First-principles data

ZrCoN2 [R-3m] was studied in SevenNet-0 (machine-learned potential) (remark: not the ground state; doubtful: it relaxed to a cell whose proportions differ from the given one's by over 8%), where its C11 equals 237.7 GPa, its C12 equals 309.3 GPa, its C13 equals 235.8 GPa, its C33 equals 262.9 GPa and its C44 equals 43.48 GPa.
Within PET-OMat-S (machine-learned potential), Sc2Li2Sn [P4/mbm] is found to have a C44 of 25.65 GPa, an isotropic Poisson ratio (VRH) of 0.339, a longitudinal wave velocity of the polycrystalline aggregate of 4.335 km/s, an aggregate shear-wave velocity VS of 2.138 km/s and a Debye temperature derived from elastic moduli of 262.5 K.
NaCl-type scandium monosulfide (biaxially strained by -1.5% in the (110) plane) was studied in DFT (PBEsol), where its density of states within about 0.2 eV of the Fermi energy equals 0.491 states/eV per atom, its ⟨vF⟩ equals 7.552 10⁵ m/s, its elastic strain energy equals 4.817 meV atom⁻¹ and its ⟨σ∥⟩ (tension positive) equals -3.101 GPa.
BaZrAg2Sb4 [P4mm] was studied in PW91, where its density of states within about 0.2 eV of the Fermi energy equals 0.372 states/eV per atom.
In3GaTe2Se2 [P3m1] (-0.5% uniaxial strain along [1-100]) was studied in SevenNet-0+D3(BJ) (machine-learned potential), where its atomic volume equals 31.1 Å3/atom.
niobium oxytribromide [C2/m] was studied in r2SCAN+D3(BJ), where its lowest zone-center optical phonon frequency (negative if imaginary) equals 30.15 cm-1.
Within DFT (PBEsol), A15 vanadium-gallium (strained +2.25% in shear between [110] and [001]) is found to have a ⟨dNN⟩ of 2.430 angstrom, a shortest center-to-vertex distance in the V coordination polyhedron of 2.361 angstrom and a first-shell V bond distance (max.) of 2.957 angstrom.
rock-salt NbC [Fm-3m] was studied in rSCAN (remark: without LO-TO splitting), where its highest-frequency Γ mode without LO–TO splitting equals 517 cm-1. In experiments on it, the zone-centre TO phonon is 17 THz (zone-centre optical mode, TO and LO not distinguished).
Within HSE06@PBE, yttrium tantalate [P21] is found to have a computed minimum direct band gap of 5.246 eV. As measured, YTaO4 (C2/c) has an optical gap of 5.0 eV (single crystal, absorption edge from Tauc plots of polarized transmittance).
Within DFT (PBEsol), cubic hafnium oxide is found to have a low-frequency dielectric constant of 36.1. Measurements on it find a static permittivity of 22 (single crystal, 298 K, stabilized with 15% yttria).
Ta2VC3 [Immm] (biaxially strained by +0.75% in the (100) plane) was studied in PET-OMat-S (machine-learned potential), where its elastic strain energy equals 2.204 meV atom⁻¹ and its ⟨σ∥⟩ (tension positive) equals 4.348 GPa.
Within DFT-LDA, SnReS4 [P3m1] is found to have a density of states within about 0.2 eV of the Fermi energy of 0.605 states/eV per atom, a spin polarization near the Fermi level of 31.98 % and a maximum atom-resolved spin moment of 0.434 Bohr magnetons.
Ga2B2N3P [P3m1] was studied in r2SCAN+rVV10, where its density of states within about 0.2 eV of the Fermi energy equals 0.211 states/eV per atom.
Within DFT (r2SCAN), InGaS2 [P4/mmm] is found to have a density of states within about 0.2 eV of the Fermi energy of 0.343 states/eV per atom.
Within DFT (PBEsol), Au2Pb [Fd-3m] (biaxially strained by -1% in the (001) plane) (remark: without LO-TO splitting) is found to have a highest-frequency Γ mode without LO–TO splitting of 189 cm-1.
LiCrSi2O6 pyroxene [C2/c] (ferromagnetic order) was studied in DFT (r2SCAN), where its magnetic moment equals 0.30 μ_B/atom.